DFT results

trigonal Se (P3_221), -1% equibiaxial strain in (0001) / r2SCAN+D3(BJ) / cell volume per atom: 27 Å³ per atom; vs lab value: unstrained Se (P3121): volume = 26.10 Å³/atom (diffraction)
CdAl11 (Amm2) / PET-OMat-S (machine-learned potential) / minimum optical phonon frequency ω_min at the Γ point (imaginary modes negative): 47.55 cm⁻¹
Ge5HfN8 (Pm) / PET-MAD-S 1.6 (machine-learned potential) (remark: without LO-TO splitting) / highest Γ-point phonon frequency: 956 cm⁻¹
InTe (P63/mmc), on the lattice of InSe / PET-MAD-S 1.6+D3(BJ) (machine-learned potential) (remark: without LO-TO splitting) / highest Γ-point phonon frequency: 246 cm⁻¹
InGaTe2 (I222), +2% equibiaxial strain in (100) / HSEsol / calculated energy gap: 0.5 eV
BaPb2Zr3O9 (Amm2), uniaxially strained by +1% along [100] / PET-OMAD-S (machine-learned potential) / strain energy: 0.997 meV atom⁻¹ / uniaxial stress (tension positive): 2.160 GPa
MnFeCo4Ni2 (P3m1), -1% equibiaxial strain in (0001) / WC / electronic density of states near the Fermi level (within about 0.2 eV): 1.133 states/eV per atom / spin polarization near the Fermi level: -27.90 % / maximum local spin moment: 2.308 μ_B
In2AlN3 (Imm2) / PW91 / orientationally averaged effective hole mass (harmonic average): 0.230 m_e
Ge4S5Se2Te (Cm) / GGA-PBEsol / cell volume per atom: 21 Å³ per atom
MgGeN2 (P3m1) / GW (G0W0@PBE) / calculated energy gap: 1.3 eV; vs lab value: MgGeN2 (Pna21): band gap = 4.28 eV (film, optical transmittance)
InGaAl2S6 (Cm) / LDA / volumetric mass density: 3.118 g/cm3 / nearest-neighbor distance averaged over all atoms: 2.278 Å / a-axis length: 15.56 Å / b: 3.585 Å / lattice parameter c: 9.848 Å / angle between the a and c axes of the conventional cell: 123.3 deg
hexagonal NbB2, +2.4% equibiaxial strain in (0001) / vdW-DF-cx / electronic density of states near the Fermi level (within about 0.2 eV): 0.310 states/eV per atom / average v_F: 8.431 10⁵ m/s
Zn3Bi2S2Cl8 (C2/m), -1.5% equibiaxial strain in (001) / PBE+D3(BJ) / cell volume per atom: 23 Å³ per atom
NbS2, sheet / GGA-PBE / workfunction: 6.1 eV
rutile SnO2 (P4_2/mnm) / SevenNet-0 (machine-learned potential) / C44: 74.27 GPa / Hill-averaged Poisson ratio: 0.300 / isotropic aggregate V_P: 6.397 km s⁻¹ / isotropic aggregate V_S: 3.418 km s⁻¹ / elastic-constant Debye temperature T_D: 488.5 K; vs lab value: C44 = 103 GPa (single crystal, ultrasonic pulse superposition), Poisson's ratio = 0.29 (single crystal, Voigt-Reuss-Hill average of ultrasonic elastic constants), longitudinal speed of sound = 7.046 km/s (single crystal, Voigt-Reuss-Hill average of ultrasonic elastic constants), transverse speed of sound = 3.75 km/s (polycrystal, ultrasonic), Debye temperature = 555 K (single crystal, from elastic constants, from ultrasonic elastic constants)
TaSi (P6_3/mmc), 1.5 GPa / MACE-MPA-0 (machine-learned potential) / cell volume per atom: 21 Å³ per atom